Simulation summary

According to WC, RbLiZnF6 (#149) (at the lattice parameters of RbLiHgF6) (remark: doubtful: a missing or small moment may come from starting with too little spin, or none) has a lowest optical phonon at the zone centre (negative if imaginary) of 52.52 cm⁻¹.

According to DFT (PBEsol), GaAlB2N4 (#160) ((0001) in-plane biaxial strain of +1%) has an energy relative to the unstrained cell of 2.706 meV/atom and a mean in-plane stress, positive in tension of 5.349 GPa.

At the GFN1-xTB (tight binding) level, In3AlNP3 (Cm) (+5.4% shear strain between [001] and [010]) shows an energy relative to the unstrained cell of 5.158 meV/atom and a shear stress of 1.386 GPa.

At the r2SCAN meta-GGA level, Si5Sn (#156) shows a density of 3.207 g/cm³, a mean distance to the nearest neighbour of 2.388 Å, a lattice constant a of 3.978 Å, a lattice constant c of 9.788 Å and a mean distance from the Sn site to its 4 nearest neighbours of 2.532 Å.

At the HSE06 hybrid DFT level, CsSiSe3 (#2) (remark: without LO-TO splitting) shows a highest zone-center phonon of 497 cm-1.

At the HISS level, Sc2AlIn (#225) (at the lattice parameters of Sc2ZnIn) (remark: without LO-TO splitting) shows a highest zone-center phonon of 259 cm-1.

At the r2SCAN0 level, Ba3Mg2As4 (#12) (under 6 GPa pressure) shows a computed band gap of 0.35 eV.

According to DFT (PBEsol), Ti2Ru3Sn (#164) (remark: doubtful: the gap is so narrow that the bands may be inverted) has a hole mass (harmonic mean over directions) of 0.257 m_e.

According to r2SCAN meta-GGA, LaRu (P63/mmc) has a density of 7.811 g/cm³, a mean distance to the nearest neighbour of 2.758 Å, a lattice constant a of 4.933 Å, a lattice constant c of 4.841 Å and a mean distance from the Ru site to its 8 nearest neighbours of 2.926 Å.

According to DFT (PBEsol), Hf2Si (#140) has a formation energy of -0.80 eV/atom. Experimentally, it has a formation enthalpy of -190 kJ/mol (298 K).

At the HSE06 hybrid DFT level, LaPtGa3 (#107) shows a computed band gap of 0.00 eV.

At the PET-OMat-S (machine-learned potential) level, ScSnN (P-6m2) shows a volume of 18.0 Å³/atom.

At the r2SCAN meta-GGA level, AlB (R-3m) (on the lattice of MgB) shows a computed band gap of 0.00 eV.

At the WC level, BaY2Si6 (R-3m) shows a computed band gap of 0.00 eV.

According to DFT (PBEsol), hexagonal-diamond Ge (uniaxial strain ∥ [1-100]: -3%) has a volume of 22.4 Å³/atom. Experiment gives unstrained Ge (Fd-3m) a volume of 22.63 Å³/atom (diffraction).

According to DFT (PBEsol), Zr3AuAl3Si2 (#189) has a density of 6.576 g/cm³, a mean distance to the nearest neighbour of 2.641 Å, a lattice constant a of 6.835 Å, a lattice constant c of 3.793 Å and a mean distance from the Au site to its 9 nearest neighbours of 2.662 Å.